Computed values

CuMg2AlTe4 in I-4, (101) surface by r2SCAN -> surface energy σ 0.5 J/m²
TiAsTe4 in Cmc21 by r2SCAN+D4 -> theoretical density 6.15 g/cm^3, energy above the convex hull of competing phases 78 meV per atom, density of states at the Fermi level 0.70 per eV per atom
Zr3Ta2Ga3C in P63/mcm by PBEsol -> G-modulus 102 GPa, Young's modulus 251 GPa
Zr3ScO in Pm-3m by r2SCAN -> magnetization M 0.0 μB/atom
calcium dihydride in Fm-3m by r2SCAN -> volume per atom 13 Å^3/atom [experimental value: CaH2 (Pnma): volume 12.23 Å³/atom (293 K, diffraction)]
PtNiSi in Pnma by r2SCAN -> bulk modulus B0 219 GPa
Tm6AgTe2 in P-62m by r2SCAN -> G-modulus 38 GPa, Young's modulus 96 GPa
HfScTlSe4(001) surface in Pnma by learned potential, on a structure that it relaxed and DFT didn't -> CO adsorption energy E_ads by machine-learned force field (MLFF-optimised geometry, not re-optimised with DFT) -0.51 eV
ZnSnP2 in R3m, (11-20) surface by r2SCAN+rVV10 -> surface energy σ 0.9 J/m²
Al6PdCa(103) surface in P4/mmm by r2SCAN -> surface energy σ 1.2 J/m²
NbNaRb2F6 in I4/mmm by r2SCAN -> average surface energy of the equilibrium crystal shape 0.44 J/m², equilibrium morphology flatness 1.05, elongation ratio of the Wulff shape 1, Wulff crystal sphericity 0.96, energy of formation of a 5 nm nanocrystal -3.024 eV per atom
yttrium cyanamide in C2/m, interstitial H by the study of a defect (r2SCAN, against HSE06's band edges) -> mid-gap defect formation energy in the most favourable chemical-potential limit 1.14 eV